Simulation summary

Calculations on monoclinic ZrTeSeCl₂ (Cm) with r2SCAN meta-GGA (remark: doubtful: it includes the strain energy of another functional's geometry) yield a ΔE_mix vs. C2/m ZrSe₂Cl₂ and C2/m ZrTe₂Cl₂ of -6.023 meV atom⁻¹.
With DFT (PBEsol), we obtain for LaHgHfAs3 (P21/m) a K0 of 75 GPa.
With DFT (PBEsol), we obtain for trigonal Th₂N₂Se (P3̄m1) (-2% uniaxial strain along [1-100]) a low-frequency dielectric constant of 21.
Calculations on cubic RhSi₂ (Fm3̄m) with OFR2 yield a volume of 15 Å3/atom.
Calculations on Sc3Bi2Se (Immm) with AM05 yield a volume of 24 Å3/atom.
Calculations on AgSnGaF6 (P3) (+1.5% biaxial strain in the (0001) plane) with r2SCAN meta-GGA yield an energy relative to the unstrained structure of 1.960 meV atom⁻¹ and a mean biaxial stress (tension positive) of 1.512 GPa.
Calculations on tetragonal La₂ZrInO (P4/mmm) with DFT (PBEsol) yield a lowest optical phonon frequency at Γ (imaginary shown as negative) of 42.17 cm-1.
With r2SCAN meta-GGA, we obtain for tetragonal CaTiPt₂Ga (I4̄m2) (remark: without LO-TO splitting) a highest Γ-point phonon frequency of 259 cm-1.
With HSE06 hybrid DFT, we obtain for trigonal Li₂CrO₂ (P3̄m1) (remark: not the ground state) a volume of 13 Å3/atom.
With DFT (PBEsol), we obtain for hexagonal HfPtGe (P6₃mc) (remark: without LO-TO splitting) a highest Γ-point phonon frequency of 218 cm-1.
Calculations on tetragonal In₃Ir₂Ag (P4/mmm) (on the lattice of Cd3Ir2Ag) with LAK yield a calculated bandgap energy of 0.0 eV.
Calculations on orthorhombic RbH₂SeI (Pmma) with PBEsol+SOC yield a directionally averaged hole effective mass (harmonic mean) of 1.117 m₀.
Calculations on orthorhombic B₃As₂N (Cmc2₁) with DD-PBE0 yield a calculated bandgap energy of 2.3 eV.
Calculations on rhombohedral LiInS₂ (R3̄m) with DFT (PBEsol) (remark: without LO-TO splitting) yield a highest Γ-point phonon frequency of 309 cm-1. In the lab, LiInS2 (Pna21) shows a highest zone-centre phonon of 400.4 cm⁻¹ (single crystal, polarized infrared reflectivity fit).
Calculations on orthorhombic ZrSe (Cmcm) with r2SCAN meta-GGA yield a N(E) within ~0.4 eV of EF of 0.379 states/eV per atom and a ΔE (vs. P6̄m2 phase) of 103.2 meV atom⁻¹.
With DFT (PBEsol), we obtain for orthorhombic MgZn₅Te₆ (Pmm2) an average electron effective mass of 0.10 m₀.